Ba2Sn3Sb [Fmmm] by r2SCAN meta-GGA → volume per atom 37 Å^3/atom
CaLaCu2 [#11] by r2SCAN meta-GGA → volume per atom 24 Å^3/atom
Ca5Au2 [#15] by r2SCAN meta-GGA → volume per atom 32 Å^3/atom; vs lab value: volume = 31.50 Å³/atom (diffraction)
CsNa2Cd2Cl7 [#139] by r²SCAN+rVV10 → volume per atom 26 Å^3/atom